r²SCAN predicts that TiMn3As4 (P63/mmc) has a crystal density of 6.17 g/cm³, an E_compound − E_competing phases of 43 meV/atom, an atomisation energy per atom of 3.80 eV atom⁻¹ and a N(E_F) of 0.39 per eV per atom.

Boltzmann equation in PET-MAD, on a structure that the potential relaxed and DFT didn't gives Sc2Si2O7 (C2/m) (temperature: 300) a Tr(κ_L)/3 at 300 K (BTE, ML interatomic potential) of 10.42 W/(m K), a lattice thermal conductivity along the most conductive direction at 300 K from the Boltzmann transport equation with a machine-learned potential of 12.06 W/(m K), a lattice thermal conductivity along the least conductive direction at 300 K (BTE, machine-learned potential) of 9.56 W/(m K), a max-to-min anisotropy ratio of the phonon thermal conductivity at 300 K from BTE calculations with a machine-learned force field of 1.26, an average lattice thermal conductivity without isotope scattering at 300 K from the Boltzmann transport equation with a machine-learned interatomic potential of 10.44 W/(m K) and an average fractional linewidth Γ/ω at T = 300 K from the phonon BTE with an ML potential of 1.71 %. In experiments on Sc2Si2O7 (C2/m), the thermal conductivity is 9.3 W/(m K) (polycrystal, 295 K, steady-state thermoreflectance).

r²SCAN gives YCu3Sc2S6 (yttrium copper scandium sulfide) (Pnma) a V/N of 19 Å^3/atom.

HSE06 predicts that AlSiP (Pmn2_1) (remark: or more) has a largest eigenvalue of the HSE06 hole effective mass tensor of 50 m0.

HSE06 gives rhombohedral Pb2ScNbO6 (R3) a calculated lowest direct bandgap of 4.09 eV, a calculated electronic band gap E_g with SOC included of 3.80 eV and a crystal density of 7.89 g/cm³. When Pb2ScNbO6 (alloy, Pm-3m) is measured, the band gap is 3.2 eV (optical absorption edge).

PBEsol gives Sc6O5N (P-3m1) a crystal density of 4.66 g/cm³, an E_compound − E_competing phases of 17 meV/atom and a N(E_F) of 0.36 per eV per atom.

r²SCAN predicts that TlS (Fm-3m) has a calculated band gap of 0.0 eV. In the lab, TlS (I4/mcm) shows a band gap of 0.94 eV (thermal gap from electrical transport).

Ziman's formula (on r2SCAN's electron-phonon coupling, with PBEsol's spin-orbit correction) gives Sc5Sn3O (scandium tin oxide) (P6_3/mcm) (spin-orbit: if heavy) a relative increase in electron-phonon resistivity with temperature at 300 K in r²SCAN (spin-orbit correction included, if any) of 0.371 % per K.

r²SCAN predicts that YGe3 (yttrium germanide) (Cmcm) has a width of the spectral range with hyperbolic behavior of 0.00 eV, a chroma in the L*a*b* color space of 6, a lightness in CIE L*a*b* colour space of 84, a red–green coordinate a* of 0.00, a CIE b* of 6 and a minimum principal-axis plasma energy ħω_p,min of 2.76 eV.

r2SCAN+U gives CrTiO3 (chromium titanium oxide) (Cc) a magnetic moment per atom of 0.4 μ_B/atom.

HSE06 gives Al6Sb4Te3 (Cc) a calculated band gap of 1.8 eV.

r2SCAN+rVV10 gives MgAlSbTe (R3m) a magnetic moment per atom of 0.0 μ_B/atom.

r2SCAN+rVV10 predicts that a SiPF7(1-10) slab (P1) has a γ_surf of 0.1 J/m².

r2SCAN+U gives Mg2NiO3 (C2/m) a magnetic moment per atom of 0.0 μ_B/atom.

r2SCAN+rVV10 gives Zn2SiSe4 (I-4) an enthalpy of formation of -0.7 eV atom⁻¹.

r²SCAN gives LaAg3Zn2 intermetallic (P6/mmm) a crystal density of 8.23 g/cm³, an E_compound − E_competing phases of 33 meV/atom, an atomisation energy per atom of 2.81 eV atom⁻¹ and a N(E_F) of 0.52 per eV per atom.

DD-RSH-CAM with spin-orbit coupling predicts that RbKTa2O6 (R3m) has a calculated band gap of 4.6 eV.

r²SCAN gives Mg2Mn(CN2)3 (P6_3/mcm) a V/N of 11 Å^3/atom.

HSE06, with r2SCAN's spin-orbit correction gives Ge3O3N2 (Cmc21) (wavelength: 248, thickness: 2000, diameter: 50, bias: 3, gap: HSE06, bands: semilocal) a calculated absorber energy bandgap (E_g) in the photodiode of 3.55 eV.

r²SCAN gives HfO2 (hafnium oxide) (Pnma) a magnetic moment per atom of 0.0 μ_B/atom.

HSE06 predicts that TiSnWO6 (titanium tin tungsten oxide) (P2_1/c) has a calculated lowest direct bandgap of 2.12 eV.

r²SCAN predicts that KH (P63/mmc) has a crystal density of 1.49 g/cm³, an E_compound − E_competing phases of 27 meV/atom and an atomisation energy per atom of 1.86 eV atom⁻¹. In experiments on KH (Fm-3m), the density is 1.4 g/cm³ and the cohesive energy is 1.89 eV per atom.

HSE06 gives Sr3La2Al2O7(O2)2 (I4/mmm) a calculated band gap of 4.3 eV.

HSE06 predicts that Rb2PbO3 (Cmc21) has a calculated lowest direct bandgap of 2.73 eV and a calculated electronic band gap E_g with SOC included of 2.73 eV.

ensemble Monte Carlo (on r2SCAN's valleys corrected by HSE06) gives Li5MgZnAs3 (lithium magnesium zinc arsenide) (P3m1) (bands: hse06, direction: fastest, kelvin: 300, field: 100, length: 50) an electron drift mobility in the field direction from Monte Carlo simulation of 910 cm²/Vs.

MPB, on r2SCAN with the gap of G₀W₀@r2SCAN gives BeTe (beryllium telluride) (F-43m) (gap: G0W0) a shortest anomalous-dispersion wavelength λ_min of a waveguide of 564 nm.

r2SCAN+rVV10 predicts that KBaSb (potassium barium antimonide) (P6_3/mmc) has a calculated band gap of 0.6 eV.

HSE06 gives K2NaP (R3m) a calculated lowest direct bandgap of 1.05 eV.

Boltzmann equation in r2SCAN, with S's mass set to 79 gives CuHg2InS4 (copper mercury indium sulfide) (I-42m) (temperature: 300, mass of: S, mass: 79.0) (remark: without scattering by electrons) a κ_l,b (300 K, BTE, r2SCAN, mass substitution on one element) of 1.57 W/(m K) and a lattice thermal conductivity along the c axis at 300 K (BTE, r2SCAN, one element's mass modified) of 0.94 W/(m K).

r²SCAN predicts that the (110) surface of tetragonal GeP (I4mm) has a vacuum work function of 4.5 eV.

r2SCAN+U gives V2SiO4 (Pnma) (remark: the magnetic order is undecided) a maximum on-site magnetic moment of 2.27 μB, a magnetization of 0.00 T and a magnetic energy difference ΔE = E_other − E_FM (lowest-energy other order) of -67 meV per magnetic atom.

r²SCAN gives Mg2Re4Si5 (magnesium rhenium silicide) (Ibam) an enthalpy of formation of -0.2 eV atom⁻¹.